Calculations on GeSi2 (P-3m1) (+3.6% biaxial strain in the (0001) plane, other dimensions held) with DFT (PBEsol) (remark: without LO-TO splitting) yield a highest phonon wavenumber at q = 0 (without LO–TO splitting) of 468 cm-1.
Calculations on ordered W0.75Mo0.25Se2 (Imm2) (+1.6% biaxial strain in the (010) plane) with PBE+D3(BJ) yield a mean atomic volume of 20 A^3/atom.
Calculations on high tridymite (silica) (-1.2% biaxial strain in the (0001) plane) with PBE0@PBE yield a calculated band gap E_g of 7.9 eV. Experiment gives unstrained SiO2 (quartz, P3121) a band gap of 9.0 eV (approximate).
Calculations on Li2MgI4 (P-42m) with PET-OMAD-S (machine-learned potential) yield a polycrystalline shear modulus in the Voigt-Reuss-Hill approximation of 4.20 GPa, an isotropic Young's modulus in the Voigt–Reuss–Hill (VRH) scheme of 11.11 GPa, a second-order elastic constant C11 of 13.55 GPa, a second-order elastic constant C12 of 7.23 GPa, a second-order elastic constant C13 of 9.57 GPa and a second-order elastic constant C33 of 15.06 GPa.
With SevenNet-l3i5 (machine-learned potential), we obtain for Sn2HfRuO6 (Fm-3m) a formation enthalpy of -1.6 eV atom⁻¹.
Calculations on LiH2N (P-42_1m) with PBE+D3 (remark: doubtful: it includes the strain energy of another functional's geometry) yield a formation enthalpy of -0.6 eV atom⁻¹. In the lab, LiH2N (I-4) shows a formation enthalpy of -0.465 eV per atom (at 298 K, from a table of selected values).
Calculations on wurtzite indium phosphide (+1.6% uniaxial strain along [1-100], other dimensions held) with Vashishta (force field) yield a strain energy per atom of 2.130 meV/atom and a σ (uniaxial, tension positive) of 1.633 GPa.
With DFT (LDA), we obtain for SrNbO3 (P4/mbm) (+1.6% uniaxial strain along [001], other dimensions held) a DOS near E_F (about ±0.2 eV) of 0.253 states/eV per atom, a strain energy per atom of 3.512 meV/atom and a σ (uniaxial, tension positive) of 5.756 GPa.
With PBE+D3(BJ), we obtain for LaLuO3 (lanthanum lutetium oxide) (P3m1) (+1.6% uniaxial strain along [0001], other dimensions held) a calculated band gap E_g of 4.1 eV. As measured, LaLuO3 (Pnma) has an optical gap of 5.6 eV (at an unstated temperature, on a single crystal).
With DFT (PBEsol), we obtain for YNaAsBr (P4/mmm) (-3% biaxial strain in the (001) plane, other dimensions held) a mean distance to the closest neighbouring atom of 2.774 Å, a shortest Na–neighbor distance in the first coordination shell of 2.774 Å and a longest Na–neighbour distance in the first coordination sphere of 2.987 Å.
With PBE+D3(BJ), we obtain for ordered Mg0.5Zn0.5O (Cm) (Cm order with 44% unlike pairs) (remark: doubtful: it includes the strain energy of another functional's geometry) a relative energy vs. the Cm ordering with 56% heteroatomic pairs of 1.131 meV/atom.
With DFT (PBE), we obtain for K2IBr (P4/mmm) (remark: without LO-TO splitting) a highest phonon wavenumber at q = 0 (without LO–TO splitting) of 131 cm-1.
Calculations on PtHfSe4 (P2/m) (-0.8% biaxial strain in the (100) plane) with PBE+D3(BJ) yield a strain energy per atom of 1.161 meV/atom and an average in-plane stress (tensile positive) of -0.905 GPa.
With PET-OMAD-S (machine-learned potential), we obtain for Ga2InSb3 (P3m1) a mean atomic volume of 31 A^3/atom.
With DFT (PBEsol), we obtain for CoCdTe2 (R3m) (remark: not the ground state) a DOS near E_F (about ±0.2 eV) of 0.761 states/eV per atom, an average electron speed at the Fermi level of 3.152 10⁵ m/s, a degree of spin polarisation around E_F of -22.33 % and a maximum site-projected spin moment of 1.371 Bohr magnetons.
With DFT (PBEsol), we obtain for FeMnGe (P6_3/mmc) (+1% biaxial strain in the (0001) plane) a lattice parameter a of 4.083 Å, a c-axis length of 4.929 Å, a ρ of 8.559 g/cm3, a mean distance to the closest neighbouring atom of 2.393 Å, a shortest Fe–neighbor distance in the first coordination shell of 2.357 Å and a longest Fe–neighbour distance in the first coordination sphere of 2.660 Å. In the lab, unstrained FeMnGe (MnGeNi type, hexagonal, P63/mmc) shows a = 4.104, c = 5.223 Å.
With r2SCAN+rVV10, we obtain for SnIn2CdO6 (P-6m2) a mean atomic volume of 14 A^3/atom.
Calculations on 6H-silicon carbide (P6_3mc) (started as P63mc (form 2)) with DFT (PBEsol) yield a formation enthalpy of -0.3 eV atom⁻¹. As measured, it has a formation enthalpy of -65.2 kJ/mol (6H, 298 K).
Calculations on Sn2Ni3Sb2 (C2/m) (+2.25% shear strain between [010] and [100]) with DFT (PBEsol) yield a mean distance to the closest neighbouring atom of 2.570 Å, a shortest Ni–neighbor distance in the first coordination shell of 2.523 Å and a longest Ni–neighbour distance in the first coordination sphere of 2.773 Å.
Calculations on LaYTe6 (Amm2) with PBE+D3(BJ) yield a lattice parameter a of 4.329 Å, a unit-cell parameter b of 4.327 Å, a c-axis length of 25.67 Å, a ρ of 6.860 g/cm3, a mean distance to the closest neighbouring atom of 3.128 Å and a shortest Te–neighbor distance in the first coordination shell of 3.061 Å.
With MACE-MPA-0+D3(BJ) (machine-learned potential), we obtain for wurtzite gallium antimonide a second-order elastic constant C44 of 22.97 GPa, a Poisson's ratio from the Hill-averaged bulk and shear moduli of 0.291, a H_V (empirical estimate) of 4.072 GPa, a longitudinal sound speed in the polycrystalline material of 4.062 km s⁻¹, a transverse sound velocity v_t of the polycrystalline aggregate of 2.204 km s⁻¹ and an elastic Debye temperature θ_D of 239.3 K. As measured, GaSb (F-43m) has a Knoop hardness of 4.41 GPa (300 K), a longitudinal speed of sound of 4.26 km/s (298 K) and a transverse speed of sound of 2.52 km/s. As measured, GaSb (ZnS type, F-43m) has a Debye temperature of 270 K. As measured, GaSb (sphalerite, F-43m) has a Poisson's ratio of 0.3.
With PET-OMAD-S (machine-learned potential), we obtain for a two-dimensional crystal of GaI3 (gallium triiodide) (on the lattice of InI3) (remark: without LO-TO splitting) a highest phonon wavenumber at q = 0 (without LO–TO splitting) of 195 cm-1.
With PET-OMat-S (machine-learned potential), we obtain for tetragonal WSi2 (I4/mmm) (-1.5% biaxial strain in the (100) plane) (remark: without LO-TO splitting) a highest phonon wavenumber at q = 0 (without LO–TO splitting) of 456 cm-1. Experiment gives WSi2 (I4/mmm) a highest zone-centre phonon of 450 cm⁻¹ (film, Raman scattering).
Calculations on CuPt-ordered In0.5Ga0.5Sb (at 1 GPa) with DFT (LDA) yield a lowest optical phonon frequency at Γ (imaginary shown as negative) of 34.35 cm-1.
Calculations on RuTe2 (Pa-3) (+1% biaxial strain in the (001) plane) with DFT (r2SCAN) yield a strain energy per atom of 3.977 meV/atom and an average in-plane stress (tensile positive) of 2.804 GPa.
With DFT (PBEsol), we obtain for PbSiAs2 (P3m1) a formation enthalpy of 0.3 eV atom⁻¹.
Calculations on TiNiGePb (Pmn2_1) with DFT (PBEsol) yield a DOS near E_F (about ±0.2 eV) of 0.435 states/eV per atom.
Calculations on wurtzite aluminum antimonide with GW (G0W0 from PBEsol) yield a calculated minimum direct band gap of 1.512 eV. Experimentally, AlSb (phase not stated) has a smallest direct gap of 2.3 eV (298 K, at zone centre).
With PBE+D3(BJ), we obtain for TiSSe (P3m1) (on the lattice of ZrSSe) a second-order elastic constant C33 of 12.13 GPa and a second-order elastic constant C44 of 9.03 GPa.
With DFT (PBE), we obtain for GaScP2O8 (P-4) (+1% biaxial strain in the (001) plane) a calculated band gap E_g of 5.0 eV.
Calculations on ordered In0.5Al0.5 (Cmmm) with DFT (PBEsol) yield a mean atomic volume of 22 A^3/atom.
With DFT (PBE), we obtain for antiperovskite SnCa3O (+0.75% uniaxial strain along [001]) a ρ of 3.699 g/cm3, a mean distance to the closest neighbouring atom of 2.625 Å, a shortest O–neighbor distance in the first coordination shell of 2.420 Å, a longest O–neighbour distance in the first coordination sphere of 2.442 Å and an avg. transverse strain ε_T of -0.175 %.